monoclinic double perovskite Lu$_2$NiMnO$_6$; r2SCAN+U; magnetisation: 0.55 T; vs observed: saturation moment per atom 0.52 μB (2.5 K, magnetometry)
Ni$_3$Zn (space group I4/mmm); r2SCAN; magnetisation: 0.41 T; spin polarisation at Fermi level: -62 %
YMg$_3$Co$_8$ (space group R3m); r2SCAN; magnetisation: 0.85 T; spin polarisation at Fermi level: -62 %
MgZr$_2$Zn$_3$ (space group P4/mmm); r2SCAN; magnetisation: 0.090 T; spin polarisation at Fermi level: -16 %
NbBaF6 (space group C2/m, No. 12); r2SCAN; magnetisation: 0.096 T
TlV$_2$(P$_2$O$_7$)$_2$ (space group P$\bar{1}$); r2SCAN+U; magnetisation: 0.13 T
La$_3$PtO$_7$ (space group Cmcm); r2SCAN; magnetisation: 0.073 T; spin polarisation at Fermi level: -98 %
Zr$_6$CoCu (space group I4/mmm); r2SCAN; magnetisation: 0.078 T; spin polarisation at Fermi level: 0.0 %
Cr$_3$CoIr$_{12}$ (space group P4/mmm); r2SCAN; magnetisation: 0.085 T; spin polarisation at Fermi level: 30 %
MoCrFe$_4$ (space group F$\bar{4}$3m); r2SCAN; magnetisation: 1.81 T; spin polarisation at Fermi level: 6 %
GdCuAl (space group P$\bar{6}$2m); r2SCAN; magnetisation: 1.55 T; spin polarisation at Fermi level: 4 %; vs observed: saturation moment per atom 2.33 μB (Fe2P type, printed per rare-earth atom)
Rb$_2$U$_3$TcO$_{12}$ (space group R$\bar{3}$m); r2SCAN; magnetisation: 0.11 T
AgNi$_3$O$_2$F$_6$ (space group P$\bar{3}$m1); r2SCAN+U; magnetisation: 0.23 T; spin polarisation at Fermi level: 100 %
Cr$_2$CoIr (space group P4/mmm); r2SCAN; magnetisation: 0.24 T; spin polarisation at Fermi level: -29 %
Y$_{12}$Ru$_6$Bi (space group Im$\bar{3}$); r2SCAN; magnetisation: 0.039 T; spin polarisation at Fermi level: -23 %
Cs$_2$TlPdF$_6$ (space group Fm$\bar{3}$m); r2SCAN; magnetisation: 0.059 T; spin polarisation at Fermi level: 100 %
Sr2AgOsO6 (space group P-1); r2SCAN; magnetisation: 0.085 T; spin polarisation at Fermi level: 100 %
Ac$_2$NbVO$_6$ (space group R$\bar{3}$); r2SCAN+U; magnetisation: 0.17 T
Hf$_2$Co$_6$B (space group Fm$\bar{3}$m); r2SCAN; magnetisation: 0.32 T; spin polarisation at Fermi level: -88 %
Y2CoRhB2N2 (space group P-4m2, #115); r2SCAN; magnetisation: 0.020 T; spin polarisation at Fermi level: -27 %
LiNiF$_4$ (space group P2$_1$/c); r2SCAN+U; magnetisation: 0.19 T
K$_2$BaPuF$_8$ (space group I$\bar{4}$m2); r2SCAN; magnetisation: 0.22 T
W$_3$Mo$_4$Cr (space group P4/mmm); r2SCAN; magnetisation: 0.020 T; spin polarisation at Fermi level: -1 %
KLiCrCl$_6$ (space group C2); r2SCAN+U+rVV10; magnetisation: 0.10 T
Mo2Fe21B6 (space group Fm-3m); r2SCAN; magnetisation: 1.79 T; spin polarisation at Fermi level: -9 %
TaCrP (space group Pnma); r2SCAN; magnetisation: 0.52 T; spin polarisation at Fermi level: 2 %
Tl$_2$CrUSe$_4$ (space group P2/m); r2SCAN+rVV10; magnetisation: 0.33 T; spin polarisation at Fermi level: 87 %
potassium tetrafluorocuprate(II) (space group I4/mmm); r2SCAN; magnetisation: 0.11 T; spin polarisation at Fermi level: -100 %
Ca$_4$ZnGa$_2$ (space group R$\bar{3}$m); r2SCAN; magnetisation: 0.035 T; spin polarisation at Fermi level: -43 %
Ta$_6$MoCr (space group I4/mmm); r2SCAN; magnetisation: 0.10 T; spin polarisation at Fermi level: -26 %
SrRhTeO$_6$ (space group P$\bar{3}$1c); r2SCAN; magnetisation: 0.092 T
Na2NpPuS4 (space group P2/m); r2SCAN; magnetisation: 0.55 T